First-principles data

Within PBE, Sc2BiAlO6 [R3] is found to have a lattice parameter a of 5.394 Å, a c-axis length of 14.57 Å, a theoretical density of 5.724 g/cc, an average nearest-neighbor distance of 2.021 Å, a minimum first-shell coordination distance d_min of Sc of 2.064 Å and a longest Sc bond length in the first coordination shell of 2.255 Å.
Within B3LYP, zinc-blende boron phosphide [F-43m, No. 216] (-3% isotropic strain within the (001) plane) is found to have a calculated lowest direct bandgap of 4.774 eV. Experiment gives BP (F-43m) a smallest direct gap of 4.25 eV (film, photo- and electroreflectance).
orthorhombic Ir5CoAl6 intermetallic [Cmmm, No. 65] (-2% [100] uniaxial strain) was studied in PBE, where its atomic volume equals 13 A^3/atom.
orthorhombic bismuth sulfide [Pnma, No. 62] (at the lattice parameters of Bi2Se3) was studied in SCAN, where its electron effective mass equals 0.36 mₑ.
Within PBE+U, monoclinic lithium iron zirconium fluoride LiFeZr2F11 [C2/m, No. 12] is found to have an atomic volume of 14 A^3/atom.
Within LDA, tetragonal rubidium gallium fluoride RbGaF4 [I-4m2, No. 119] (at the lattice parameters of CsGaF4) is found to have a G_VRH of 7.31 GPa, a VRH Young's modulus of 18.45 GPa, a C11 of 29.19 GPa, a C12 of 11.25 GPa and a C13 of 5.47 GPa.
trigonal CoCu intermetallic [P3m1, No. 156] (+1.5% isotropic strain within the (0001) plane) was studied in optB88-vdW, where its net magnetization equals 0.8 Bohr magnetons per atom.
Within MACE-MPA-0 (machine-learned potential), NaAsF6 [Fm-3m] is found to have an atomic volume of 17 A^3/atom.
trigonal lanthanum lutetium oxide La5LuO9 [P3m1, No. 156] was studied in PBEsol, where its electron effective mass equals 1.10 mₑ.
tetragonal ordered Ba0.5Sr0.5GeO3 [P4/mmm, No. 123] was studied in PBE (remark: without LO-TO splitting), where its highest optical phonon frequency at Γ equals 617 cm⁻¹.
Cu2GeO2 [C2/c] was studied in PBEsol, where its avg. NN distance at the Cu site (2 neighbors) equals 1.869 Å.
Within PW91, monoclinic TiSi2O6 [C2, No. 5] (+1.5% isotropic strain within the (001) plane) is found to have a calculated lowest direct bandgap of 4.117 eV.
cubic V4CN3 [Pm-3m, No. 221] (at p = 7.5 GPa) was studied in RPBE, where its atomic volume equals 9 A^3/atom.
Within PBE, tetragonal potassium sodium scandium fluoride K2NaScF6 [P4/mmm, No. 123] ((110)-plane biaxial strain: +1.6%, cell clamped out of plane) is found to have an energy relative to the unstrained structure of 1.667 meV/atom and an average of the two in-plane principal stresses (tension taken as positive) of 1.496 GPa.
Within PET-MAD-S 1.6+D3(BJ) (machine-learned potential), CsCl-type rubidium iodide [Pm-3m, No. 221] (remark: without LO-TO splitting) is found to have a highest optical phonon frequency at Γ of 69 cm⁻¹. Experimentally, RbI (Fm-3m) has a highest zone-centre phonon of 76 cm⁻¹ (film, far-infrared transmission).
Within PET-MAD-S 1.6 (machine-learned potential), B20 nickel monosilicide (-1.6% isotropic strain within the (001) plane) is found to have an atomic volume of 11 A^3/atom. Measurements on unstrained NiSi (Pnma) find a volume of 12.15 Å³/atom (diffraction).
rock-salt cerium monoxide was studied in PBE, where its ⟨vF⟩ equals 1.734 10⁵ m/s.
monoclinic copper indium tungsten oxide CuInW2O8 [P2, No. 3] was studied in WC (remark: doubtful: it includes the strain energy of another functional's geometry), where its ΔHf equals -1.8 eV/atom.
orthorhombic ordered YSc1.5AlIn0.5N4 [Pmm2, No. 25] (shear strain of +1.8% between the [100] and [010] directions) was studied in PBE, where its mh* (harmonic average over directions) equals 0.439 mₑ, its energy relative to the unstrained structure equals 1.699 meV/atom and its shear component of the stress tensor equals 2.542 GPa.
Within r²SCAN, hexagonal titanium dioxide [P6_222, No. 180] is found to have an electron effective mass of 1.21 mₑ. Experiment gives TiO2 (anatase, I41/amd) an electron mass of 1 m_e (single crystal).
Within MEAM (force field), tetragonal Fe6CoNi5 intermetallic [P4/mmm, No. 123] is found to have a bulk modulus K of 185 GPa.
rhombohedral ordered Zr0.5Ti0.5N [R-3m, No. 166] was studied in PBEsol, where its density of states within about 0.2 eV of the Fermi energy equals 0.385 states/eV per atom.
tetragonal ordered Ca0.5Sr0.5SnO3 [P4/mmm, No. 123] was studied in PBEsol, where its atomic volume equals 13 A^3/atom.
cubic barium titanium molybdenum oxide Ba2TiMoO6 [Fm-3m, No. 225] was studied in r²SCAN, where its density of states within about 0.2 eV of the Fermi energy equals 0.359 states/eV per atom.